rSCAN predicts that cubic intermetallic YGa6 in Pm-3m, #221 has a DOS within ~0.2 eV of E_F of 0.611 states/eV per atom.

r²SCAN gives trigonal tungsten molybdenum nitride WMoN2 in P3m1, #156 ((10-10) plane strained biaxially by +2%, remaining dimensions unchanged) a DOS within ~0.2 eV of E_F of 0.698 states/eV per atom.

GGA-PBE gives orthorhombic intermetallic Y2GaSn2Bi in Amm2, #38 a DOS within ~0.2 eV of E_F of 0.401 states/eV per atom.

GGA-PBE gives tetragonal intermetallic HfCrFe2 in P4/mmm, #123 ([001] axis strained by -3.6%, remaining dimensions unchanged) a DOS within ~0.2 eV of E_F of 1.226 states/eV per atom, an average Fermi velocity of 1.911 10⁵ m/s, a strain energy per atom of 19.24 meV atom⁻¹ and a σ (uniaxial, tension positive) of -12.19 GPa.

DFT-LDA gives MgCu3O4 in P-43m (at 8 GPa) a DOS within ~0.2 eV of E_F of 0.994 states/eV per atom and a largest local spin magnetic moment μ_spin of 0.000 μB.

r²SCAN gives hexagonal barium manganese sulfide BaMnS3 in P63/mmc, #194 (remark: doubtful) a DOS within ~0.2 eV of E_F of 0.035 states/eV per atom and a spin polarization P close to the Fermi level of -35.25 %.

GGA-PBEsol predicts that monoclinic intermetallic NiBi2 in C2/m, #12 ((001) plane strained biaxially by -2.4%, remaining dimensions unchanged) has a DOS within ~0.2 eV of E_F of 0.464 states/eV per atom.

GFN1-xTB (tight binding) predicts that rock-salt germanium carbide has a DOS within ~0.2 eV of E_F of 0.469 states/eV per atom, an average Fermi velocity of 5.413 10⁵ m/s and a relative energy E_rel (reference: Cm structure) of 799.5 meV atom⁻¹.

GGA-PBE predicts that monoclinic Ir4SiGe3 in Cm, #8 has a DOS within ~0.2 eV of E_F of 0.288 states/eV per atom.

GGA-PBEsol gives rock-salt chromium nitride (remark: not the ground state) a DOS within ~0.2 eV of E_F of 1.159 states/eV per atom, a spin polarization P close to the Fermi level of 55.36 % and a largest local spin magnetic moment μ_spin of 1.748 μB. Measurements on it find an ordered moment of 2.4 μB (for Cr, in the orthorhombic phase below the Néel point, by neutron diffraction).

LDA (VWN) predicts that WGa4 in Immm has a DOS within ~0.2 eV of E_F of 0.332 states/eV per atom.

PW91 predicts that orthorhombic intermetallic Ni3Fe in Pmmn, #59 (applied [100]–[001] shear of +3%) has a DOS within ~0.2 eV of E_F of 0.849 states/eV per atom, a spin polarization P close to the Fermi level of -62.51 % and a largest local spin magnetic moment μ_spin of 2.736 μB. Experimentally, unstrained Ni3Fe (phase not stated) has an ordered moment of 2.97 μB (for Fe, ordered alloy, order about 0.9 assumed, neutron diffraction).

SCAN gives trigonal SrGeCO in P3m1, #156 (keeping the SrSnCO lattice) (remark: doubtful) a DOS within ~0.2 eV of E_F of 0.046 states/eV per atom.

GGA-PBE predicts that orthorhombic intermetallic MoAg in Cmmm, #65 (biaxial ε_∥ = +1.6%, (001) plane) has a DOS within ~0.2 eV of E_F of 0.695 states/eV per atom and an average Fermi velocity of 5.714 10⁵ m/s.

GGA-PBE predicts that Mg in Fm-3m has a DOS within ~0.2 eV of E_F of 0.479 states/eV per atom, an average Fermi velocity of 11.44 10⁵ m/s, a G_H of 15.02 GPa, a Young's modulus E in the Hill approximation of 39.53 GPa, an elastic constant C11 of 45.87 GPa and an elastic constant C12 of 30.69 GPa. Measurements on Mg (P63/mmc) find a shear modulus of 17 GPa (298 K, annealed) and a Young's modulus of 45 GPa (soft).

r²SCAN predicts that orthorhombic intermetallic HfZr5Au2Ag in Fmm2, #42 (biaxial ε_∥ = +4.5%, (001) plane) has a DOS within ~0.2 eV of E_F of 0.640 states/eV per atom, a strain energy per atom of 28.07 meV atom⁻¹ and a mean biaxial stress (tension positive) of 4.614 GPa.